Computed values

crystal  space group  system  measured  method  theoretical band gap by G0W0 [eV]
CsTlO2 (cesium thallium oxide)  R-3m  atoms: as cut, against: GaAs  -  G₀W₀@r2SCAN  2.18
BaAlH5 (barium aluminum hydride)  Pmn21  -  -  G₀W₀@r2SCAN  5.36
Rb2HgSe2 (rubidium mercury selenide)  Pbam  atoms: as cut  -  G₀W₀@r2SCAN  3.60
As1 B1 Ba3 O3  P63/mmc  -  -  G₀W₀@r2SCAN  2.92
alpha-strontium monoaluminate  -  -  optical gap 6.5 eV (onset of fundamental absorption in VUV spectra)  G₀W₀@r2SCAN  7.40
Na2Te4O9 (disodium tetratellurite)  P-1  -  -  G₀W₀@r2SCAN  4.99
MgHgTe2  R3m  -  -  G₀W₀@r2SCAN  1.19
LiBC (lithium borocarbide)  P63/mmc  atoms: as cut  -  G₀W₀@r2SCAN  1.71
BaSrTa2O7  Immm  -  -  G₀W₀@r2SCAN  4.23
Bi2 Ge1 O5  Cmc21  -  Bi2 Ge1 O5 (orthorhombic, Cmc21): optical gap 3.35 eV (powder, nanostructure, from absorption edge near 370 nm, nanosheet microflowers, UV-vis diffuse reflectance)  G₀W₀@r2SCAN  4.10
CdZn2Te3 (cadmium zinc telluride)  Cc  -  -  G₀W₀@r2SCAN  2.22
Tl2Te3 (dithallium tritelluride)  Cc  -  Tl2Te3 (C2/c): band gap 0.68 eV  G₀W₀@r2SCAN  0.75
orthorhombic strontium bismuth tantalum oxide  Cmc21  -  band gap 3.94 eV (photoconductivity)  G₀W₀@r2SCAN  4.13
CaBi2Ta2O9  Cmc21  -  -  G₀W₀@r2SCAN  4.72
Cd3 O2 S1  Cc  -  -  G₀W₀@r2SCAN  1.12
BiScO4 (bismuth scandium oxide)  P2/c  -  -  G₀W₀@r2SCAN  2.77